At the PET-OMat-S (machine-learned potential) level, HfZrMoN3 [P63mc, #186] shows a K_0 of 260 GPa. According to DFT (PBEsol), SrCa2Sb2 [P-3m1] has a K_0 of 33 GPa. According to N12, HgZn3Se2Te2 [P3m1, #156] has a K_0 of 48 GPa. According to PET-OMat-S (machine-learned potential), CsKLiBi [R3m, #160] has a K_0 of 7 GPa. According to r2SCAN meta-GGA, CuScO2 [C2/m, #12] has a K_0 of 149 GPa. According to PET-OMAD-S+D3(BJ) (machine-learned potential), ZrSiC2 [P63mc] has a K_0 of 168 GPa. According to DFT (PBEsol), AuCu5Sn2 [Amm2, #38] has a K_0 of 125 GPa. At the DFT (PBEsol) level, ZrWCoSi2 [I-4m2, #119] shows a K_0 of 192 GPa. At the DFT (PBEsol) level, SrSnF6 [Fm-3m] shows a K_0 of 56 GPa. At the PET-OMAD-S (machine-learned potential) level, NbAu [Cmme, #67] shows a K_0 of 168 GPa. At the AFQMC level, zinc-blende BeS (P = 1.5 GPa) shows a K_0 of 109 GPa. Experiment gives BeS (F-43m) at ambient pressure a bulk modulus of 105 GPa. According to PET-OMAD-S (machine-learned potential), wurtzite GaP [P63mc, #186] has a K_0 of 77 GPa. As measured, GaP (F-43m) has a bulk modulus of 88.7 GPa.